Calculated properties

Q: What does DFT-PBEsol give for rhombohedral K2BiPb3 (R-3m, no. 166)?
A: The volume is 34.4 Å^3/atom.

In the lab, unstrained C (Fd-3m) shows a volume of 5.67 Å³/atom (diffraction).
Task: estimate the rVV10 result for rhombohedral C (R-3m, no. 166) (-1% strain applied along the [11-20] axis).
Answer: volume 9.0 Å^3/atom

In experiments on unstrained GaN (P63mc), the volume is 11.52 Å³/atom (diffraction).
Q: What does DFT-PBE give for zincblende GaN (F-43m, no. 216) (+3% isotropic strain within the (001) plane)?
A: The volume is 12.1 Å^3/atom.

Task: estimate the PET-OMat-S (machine-learned potential) result for orthorhombic TiNbSi4 (Amm2, no. 38).
Answer: volume 14.7 Å^3/atom

Q: What does MACE-MPA-0 (machine-learned potential) give for NaCl-type SnAs?
A: The volume is 23.9 Å^3/atom.

When BiOBr (P4/nmm) is measured, the volume is 20.64 Å³/atom (diffraction).
Q: What does MACE-MPA-0+D3(BJ) (machine-learned potential) give for PbFCl-type BiOBr?
A: The volume is 20.6 Å^3/atom.

Q: What does SevenNet-l3i5 (machine-learned potential) give for monoclinic PtAuSi2 (P21/m, no. 11)?
A: The volume is 17.1 Å^3/atom.

Task: estimate the optB88-vdW result for cubic NaZn2 (Fd-3m, no. 227) (P = 2.5 GPa).
Answer: volume 17.3 Å^3/atom

Task: estimate the optB88-vdW result for In2AsSb (P3m1) (at 4.5 GPa).
Answer: volume 30.6 Å^3/atom

Task: estimate the DFT (LDA) result for tetragonal La2TiScO6 (P4/mmm, no. 123).
Answer: volume 12.2 Å^3/atom

Q: What does PBE+D3(BJ) give for rhombohedral WSTe (R3m, no. 160) (+0.5% isotropic strain within the (0001) plane)?
A: The volume is 20.7 Å^3/atom.

Q: What does SevenNet-0 (machine-learned potential) give for Cu2PdH2 (I4/mmm)?
A: The volume is 9.3 Å^3/atom.

Task: estimate the DFT-PBEsol result for monoclinic Ir2PtNiSi4 (Pm, no. 6).
Answer: volume 13.8 Å^3/atom

Task: estimate the GFN1-xTB (tight binding) result for Al5P2As3 (I-4m2) (-1% uniaxial strain along [100]).
Answer: volume 21.4 Å^3/atom

In the lab, LaS (Fm-3m) shows a volume of 25.08 Å³/atom (diffraction).
Task: estimate the DFT-PBE result for rocksalt LaS.
Answer: volume 25.4 Å^3/atom

Task: estimate the PBE+D3(BJ) result for orthorhombic ordered W0.75Mo0.25Se2 (Pmm2, no. 25).
Answer: volume 19.8 Å^3/atom